We ran PET-MAD-S 1.6 (machine-learned potential) on the cadmium zirconium nitride CdZrN<sub>2</sub> [I4<sub>1</sub>/amd] and found that its G<sub>H</sub> is 85.29 GPa, its isotropic Young's modulus in the Voigt–Reuss–Hill (VRH) scheme is 220.0 GPa, its elastic constant C<sub>11</sub> is 328.3 GPa, its elastic constant C<sub>12</sub> is 168.2 GPa, its elastic constant C<sub>13</sub> is 124.4 GPa and its elastic constant C<sub>33</sub> is 180.9 GPa.

When zincblende gallium(III) antimonide is calculated with PET-OMat-S (machine-learned potential), the G<sub>H</sub> is 30.32 GPa, the isotropic Young's modulus in the Voigt–Reuss–Hill (VRH) scheme is 74.48 GPa, the elastic constant C<sub>11</sub> is 74.48 GPa, the elastic constant C<sub>12</sub> is 31.30 GPa, the elastic constant C<sub>44</sub> is 38.05 GPa and the Hill-averaged Poisson ratio is 0.228. When it is measured, the shear modulus is 34.2 GPa (isotropic average of measured elastic constants), the Young's modulus is 76 GPa (cubic, 298 K), the C11 is 90.89 GPa (zinc blende), the C12 is 40.23 GPa (single crystal, 300 K), the C44 is 43.3 GPa (cubic, 298 K) and the Poisson's ratio is 0.3 (sphalerite).

We ran r2SCAN on K<sub>2</sub>GeCl<sub>6</sub> [I4/m] and found that its G<sub>H</sub> is 6.92 GPa, its isotropic Young's modulus in the Voigt–Reuss–Hill (VRH) scheme is 18.24 GPa, its elastic constant C<sub>11</sub> is 31.10 GPa, its elastic constant C<sub>12</sub> is 6.79 GPa and its elastic constant C<sub>13</sub> is 13.91 GPa.

We ran MACE-MPA-0 (machine-learned potential) on the barium magnesium silver phosphide BaMgAg<sub>5</sub>P<sub>2</sub> [P4/mmm] and found that its G<sub>H</sub> is 31.91 GPa, its isotropic Young's modulus in the Voigt–Reuss–Hill (VRH) scheme is 82.56 GPa, its elastic constant C<sub>11</sub> is 106.6 GPa, its elastic constant C<sub>12</sub> is 45.21 GPa, its elastic constant C<sub>13</sub> is 49.08 GPa and its elastic constant C<sub>33</sub> is 100.7 GPa.

We ran Stillinger-Weber (force field) on Cd4Hg2SeTe5 [Cm] and found that its G<sub>H</sub> is 19.10 GPa, its isotropic Young's modulus in the Voigt–Reuss–Hill (VRH) scheme is 50.07 GPa, its Hill-averaged Poisson ratio is 0.311, its longitudinal sound velocity v<sub>l</sub> (polycrystalline) is 3.244 km/s, its aggregate shear-wave velocity V<sub>S</sub> is 1.699 km/s and its elastic Debye temperature θ<sub>D</sub> is 176.8 K.

We ran r2SCAN on the magnesium molybdenum oxide Mg<sub>2</sub>Mo<sub>3</sub>O<sub>8</sub> [C2/m] and found that its G<sub>H</sub> is 53.97 GPa, its isotropic Young's modulus in the Voigt–Reuss–Hill (VRH) scheme is 146.4 GPa, its Hill-averaged Poisson ratio is 0.356, its longitudinal sound velocity v<sub>l</sub> (polycrystalline) is 6.665 km/s, its aggregate shear-wave velocity V<sub>S</sub> is 3.151 km/s and its elastic Debye temperature θ<sub>D</sub> is 475.9 K.

We ran PET-OMat-S (machine-learned potential) on the barium gadolinium selenide BaGd<sub>2</sub>Se<sub>3</sub> [P-3m1] (at the lattice parameters of BaLa<sub>2</sub>Se<sub>3</sub>) and found that its G<sub>H</sub> is 24.01 GPa, its isotropic Young's modulus in the Voigt–Reuss–Hill (VRH) scheme is 58.16 GPa, its elastic constant C<sub>11</sub> is 63.41 GPa, its elastic constant C<sub>12</sub> is 14.57 GPa, its elastic constant C<sub>13</sub> is 21.78 GPa and its elastic constant C<sub>33</sub> is 59.01 GPa.

When the gadolinium nickel oxide GdNiO<sub>2</sub> [R-3m] is calculated with MACE-MPA-0 (machine-learned potential), the G<sub>H</sub> is 47.66 GPa, the isotropic Young's modulus in the Voigt–Reuss–Hill (VRH) scheme is 125.5 GPa, the elastic constant C<sub>11</sub> is 164.0 GPa, the elastic constant C<sub>12</sub> is 62.46 GPa, the elastic constant C<sub>13</sub> is 84.49 GPa and the elastic constant C<sub>33</sub> is 273.2 GPa.

When the gallium carbide Ga<sub>4</sub>C<sub>3</sub> [R-3m] (at the lattice parameters of Al<sub>4</sub>C<sub>3</sub>) is calculated with r2SCAN, the G<sub>H</sub> is 124.3 GPa, the isotropic Young's modulus in the Voigt–Reuss–Hill (VRH) scheme is 312.2 GPa, the elastic constant C<sub>11</sub> is 394.6 GPa, the elastic constant C<sub>12</sub> is 152.0 GPa and the elastic constant C<sub>13</sub> is 102.5 GPa.

When 2H-carborundum [P6<sub>3</sub>mc] is calculated with MACE-MPA-0 (machine-learned potential), the G<sub>H</sub> is 161.7 GPa, the isotropic Young's modulus in the Voigt–Reuss–Hill (VRH) scheme is 388.9 GPa, the elastic constant C<sub>11</sub> is 456.1 GPa, the elastic constant C<sub>12</sub> is 132.9 GPa, the elastic constant C<sub>13</sub> is 52.50 GPa and the elastic constant C<sub>33</sub> is 572.8 GPa. In experiments on SiC (phase not stated), the shear modulus is 169 GPa (296 K, listed among synthetic fibers) and the Young's modulus is 400 GPa (fibre).

We ran r2SCAN on ordered Ge<sub>0.25</sub>Si<sub>0.75</sub> [P-4m2] and found that its G<sub>H</sub> is 66.33 GPa, its isotropic Young's modulus in the Voigt–Reuss–Hill (VRH) scheme is 160.1 GPa, its elastic constant C<sub>11</sub> is 188.2 GPa, its elastic constant C<sub>12</sub> is 28.23 GPa and its elastic constant C<sub>13</sub> is 57.28 GPa.

We ran PET-OMat-S (machine-learned potential) on the lead bismuth oxide PbBi<sub>2</sub>O<sub>6</sub> [P-31m] and found that its G<sub>H</sub> is 33.77 GPa, its isotropic Young's modulus in the Voigt–Reuss–Hill (VRH) scheme is 87.86 GPa, its elastic constant C<sub>11</sub> is 162.4 GPa, its elastic constant C<sub>12</sub> is 84.82 GPa, its elastic constant C<sub>13</sub> is 45.01 GPa and its elastic constant C<sub>33</sub> is 70.70 GPa.

We ran PBEsol on RbLiGeF<sub>6</sub> [P312] and found that its G<sub>H</sub> is 14.07 GPa, its isotropic Young's modulus in the Voigt–Reuss–Hill (VRH) scheme is 36.45 GPa, its elastic constant C<sub>11</sub> is 51.40 GPa, its elastic constant C<sub>12</sub> is 21.44 GPa and its elastic constant C<sub>13</sub> is 18.71 GPa.

When CaYPTe [R3m] is calculated with PBEsol, the G<sub>H</sub> is 39.64 GPa, the isotropic Young's modulus in the Voigt–Reuss–Hill (VRH) scheme is 97.38 GPa, the elastic constant C<sub>11</sub> is 113.3 GPa, the elastic constant C<sub>12</sub> is 30.01 GPa and the elastic constant C<sub>13</sub> is 37.97 GPa.

When the strontium aluminum phosphide SrAl<sub>2</sub>P<sub>2</sub> [P6<sub>3</sub>/mmc] is calculated with LDA, the G<sub>H</sub> is 44.99 GPa, the isotropic Young's modulus in the Voigt–Reuss–Hill (VRH) scheme is 110.8 GPa, the elastic constant C<sub>11</sub> is 134.1 GPa, the elastic constant C<sub>12</sub> is 39.67 GPa, the elastic constant C<sub>13</sub> is 35.63 GPa and the elastic constant C<sub>33</sub> is 129.3 GPa.

We ran r2SCAN on the Ca-In compound CaIn<sub>3</sub> [Pm-3m] (at the lattice parameters of CaPb<sub>3</sub>) and found that its G<sub>H</sub> is 12.17 GPa, its isotropic Young's modulus in the Voigt–Reuss–Hill (VRH) scheme is 30.57 GPa, its elastic constant C<sub>11</sub> is 35.99 GPa, its elastic constant C<sub>12</sub> is 13.32 GPa, its elastic constant C<sub>44</sub> is 12.76 GPa and its Hill-averaged Poisson ratio is 0.256.

When the Ag-Ru-Al-In compound AgRu<sub>2</sub>Al<sub>3</sub>In [Amm2] is calculated with PET-OMAD-S (machine-learned potential), the G<sub>H</sub> is 61.04 GPa, the isotropic Young's modulus in the Voigt–Reuss–Hill (VRH) scheme is 160.4 GPa, the Hill-averaged Poisson ratio is 0.314, the longitudinal sound velocity v<sub>l</sub> (polycrystalline) is 5.348 km/s, the aggregate shear-wave velocity V<sub>S</sub> is 2.786 km/s and the elastic Debye temperature θ<sub>D</sub> is 374.2 K.

When Nb6PdGa [P3] is calculated with MACE-MPA-0 (machine-learned potential), the G<sub>H</sub> is 64.96 GPa, the isotropic Young's modulus in the Voigt–Reuss–Hill (VRH) scheme is 169.7 GPa, the frequency of the highest optical mode at Γ in the computed cell is 192.9 cm⁻¹, the E − E(Pm-3 ordering) is -11.25 meV atom⁻¹, the Hill-averaged Poisson ratio is 0.306 and the longitudinal sound velocity v<sub>l</sub> (polycrystalline) is 5.171 km/s.

When LiRuC<sub>2</sub>O<sub>6</sub> [R-3] is calculated with r2SCAN, the G<sub>H</sub> is 48.61 GPa, the isotropic Young's modulus in the Voigt–Reuss–Hill (VRH) scheme is 123.3 GPa, the elastic constant C<sub>11</sub> is 210.7 GPa, the elastic constant C<sub>12</sub> is 71.13 GPa, the elastic constant C<sub>13</sub> is 42.89 GPa and the elastic constant C<sub>33</sub> is 112.5 GPa.

When the Fe-Pt compound Fe<sub>7</sub>Pt [P4/mmm] is calculated with SevenNet-0 (machine-learned potential), the G<sub>H</sub> is 38.50 GPa, the isotropic Young's modulus in the Voigt–Reuss–Hill (VRH) scheme is 108.8 GPa, the elastic constant C<sub>11</sub> is 287.9 GPa, the elastic constant C<sub>12</sub> is 142.7 GPa, the elastic constant C<sub>13</sub> is 200.1 GPa and the elastic constant C<sub>33</sub> is 229.5 GPa.

When the silver thallium iron sulfide Ag<sub>2</sub>TlFeS<sub>4</sub> [I-4] is calculated with PET-OMat-S (machine-learned potential), the G<sub>H</sub> is 14.39 GPa, the isotropic Young's modulus in the Voigt–Reuss–Hill (VRH) scheme is 39.47 GPa, the elastic constant C<sub>11</sub> is 63.53 GPa, the elastic constant C<sub>12</sub> is 45.60 GPa, the elastic constant C<sub>13</sub> is 45.77 GPa and the elastic constant C<sub>33</sub> is 59.34 GPa.

When the Mn-Co-Ni compound Mn<sub>2</sub>Co<sub>3</sub>Ni<sub>5</sub> [P4/mmm] is calculated with MACE-MPA-0 (machine-learned potential), the G<sub>H</sub> is 98.46 GPa, the isotropic Young's modulus in the Voigt–Reuss–Hill (VRH) scheme is 244.3 GPa, the elastic constant C<sub>11</sub> is 290.8 GPa, the elastic constant C<sub>12</sub> is 29.96 GPa, the elastic constant C<sub>13</sub> is 124.4 GPa and the elastic constant C<sub>33</sub> is 298.8 GPa.

When Ga2Al4AsP5 [P3m1] is calculated with PET-OMAD-S (machine-learned potential), the G<sub>H</sub> is 42.01 GPa, the isotropic Young's modulus in the Voigt–Reuss–Hill (VRH) scheme is 107.0 GPa, the elastic constant C<sub>11</sub> is 143.0 GPa, the elastic constant C<sub>12</sub> is 50.61 GPa, the elastic constant C<sub>13</sub> is 41.54 GPa and the elastic constant C<sub>33</sub> is 152.9 GPa.

When europium hexaboride [Pm-3m] is calculated with PET-OMat-S (machine-learned potential), the G<sub>H</sub> is 86.81 GPa, the isotropic Young's modulus in the Voigt–Reuss–Hill (VRH) scheme is 217.5 GPa, the elastic constant C<sub>11</sub> is 410.9 GPa, the elastic constant C<sub>12</sub> is 14.55 GPa, the elastic constant C<sub>44</sub> is 46.20 GPa and the Hill-averaged Poisson ratio is 0.253. In experiments on it, the C11 is 415 GPa (single crystal, 200 K, ultrasonic), the C12 is 42 GPa (single crystal, 200 K, ultrasonic) and the C44 is 60 GPa (single crystal, 200 K, ultrasonic).